cubic vanadium(III) nitride by PBE => volume 9 Å³ per atom [observed: volume = 8.77 Å³/atom (diffraction)]
Bi2GeSnTe5 in No. 160 by LDA => volume 32 Å³ per atom
LiPbAs in P42/mmc by r2SCAN => volume 28 Å³ per atom
Hf8N5 in No. 115, +2.4% uniaxial deformation along [001] by PET-OMat-S (machine-learned potential) => volume 15 Å³ per atom
hexagonal close-packed aluminium by revPBE+D3(BJ) => volume 15 Å³ per atom [observed: Al (Fm-3m): volume = 16.41 Å³/atom (diffraction)]
In2GaAlS5O in Cm, -1.2% uniaxial strain along [010] by SevenNet-l3i5 (machine-learned potential) => volume 20 Å³ per atom
Sn in Pm-3m by r2SCAN+D3(BJ) => volume 28 Å³ per atom [observed: Sn (I41/amd): volume = 27.05 Å³/atom (diffraction)]
CN3Nb2Ta2 in No. 123, external pressure of 8 GPa by r2SCAN => volume 11 Å³ per atom
AlNbRu2 in No. 123 by PBE => volume 15 Å³ per atom [observed: AlNbRu2 (Fm-3m): volume = 14.43 Å³/atom (diffraction)]
ordered CdS0.5Te0.5 in No. 156, 12% unlike-species pairs, P3m1 ordering by r2SCAN => volume 30 Å³ per atom
Fe2MnNi9 in No. 123 by PBEsol => volume 11 Å³ per atom
Nb4Pd3P8 in P-4m2 by PBE => volume 15 Å³ per atom